Simulation summary

Compound, Symmetry, System, Functional, Remark, Result, observed
cadmium(II) chloride, "P-3m1, #164", -, r2SCAN+rVV10, -, m_e* 0.38 m_0, -
Pr2IrAg, "P21/m, #11", spin-paired calculation, r²SCAN, -, ΔH_f -0.52 eV per atom, -
TaWMo, P4/nmm, -, r²SCAN, -, mean atomic volume 16.4 Å³/atom, -
ZnGa2SiAs4, I-42m, -, DD-RSH-CAM with spin-orbit coupling, -, calculated VBM–CBM gap 1.70 eV, -
ordered Hf0.5Zr0.5O2, "P21/c, #14", -, r²SCAN, without LO-TO splitting, ω_max(Γ) 786 cm-1, -
Mn2Ga2S5, "P-3m1, #164", -, r2SCAN+rVV10, -, exfoliation energy 16.7 meV Å⁻², -
WMoSe4, Pmma, -, HSE06, -, calculated minimum direct energy gap 1.68 eV, "WMoSe4 (alloy, P63/mmc): smallest direct gap = 1.56 eV (optical absorption at room temperature)"
RuSiAsP, "Pmc21, #26", -, r²SCAN, -, mean atomic volume 16.4 Å³/atom, -
Os2As2TeSe, P21, -, r2SCAN+rVV10, -, E_hull (compound itself excluded from the hull) 17 meV per atom, -
OsAs2Se, Pnnm, -, HSE06, -, calculated minimum direct energy gap 1.26 eV; calculated E_g^SOC 0.54 eV, -
Ruddlesden-Popper SrLa2Al2O7(001) slab, -, -, "HSE06, with the vacuum from r2SCAN", -, ionisation energy (IE) of the most stable crystal face calculated with HSE06 4.81 eV; depth of the HSE06 conduction band minimum below the vacuum level 0.44 eV, -
sodium disilicate(100) slab, "Pbcm, #57", -, r²SCAN, -, ionization potential (semilocal DFT) 5.87 eV; depth of the conduction band minimum below the vacuum level in semilocal DFT 0.78 eV, -
TlOCN, "Ima2, #46", -, r²SCAN, -, ΔH_f -0.53 eV per atom, -
Ga3BAs4, "I-42m, #121", -, DD-r2SCANH with spin-orbit coupling, -, calculated VBM–CBM gap 1.48 eV, -
NbMnCo2(110) slab, "P4/mmm, #123", -, r²SCAN, -, electron work function 4.51 eV, -
Ag2TiAl(001) slab, "P4mm, #99", slab: large, r²SCAN, -, DFT-r2SCAN adsorption energy of atomic oxygen 0.88 eV, -
Lu2SCl4, "C2/c, #15", -, "r2SCAN+U, at the ground state's structure", -, predicted Ce³⁺ 5d level position below the host CBM 0.79 eV, -
SrSi7N10, "Pc, #7", -, r²SCAN, -, shallow-donor binding energy in the hydrogenic effective-mass approximation 49.76 meV; orbit radius of a donor electron in the hydrogenic model 11.0 Å; static permittivity ε_s in the screened Coulomb potential of a point charge 14.0, -
YHfRu2, P4/mmm, -, r²SCAN, -, bulk elastic modulus 158 GPa, -
beta-Ge3N4, P63/m, -, HSE06, -, ΔH_f -0.09 eV per atom, Ge3N4 (phase not stated): formation enthalpy = -15.7 kcal/mol (298 K)
TaMo5HTe8(101) slab, "P-1, #2", -, r²SCAN, -, electron work function 5.11 eV, -
K19BaO(CN2)8F3, Cm, (40-1) surface, r2SCAN+rVV10, -, surface energy γ 0.35 J/m^2, -
HfTa3Si2(113) slab, "Cmmm, #65", -, r²SCAN, -, surface energy γ 2.56 J/m^2, -
TiSi39C40, Pm, (100) surface, r²SCAN, may be polar, surface energy γ 3.04 J/m^2, -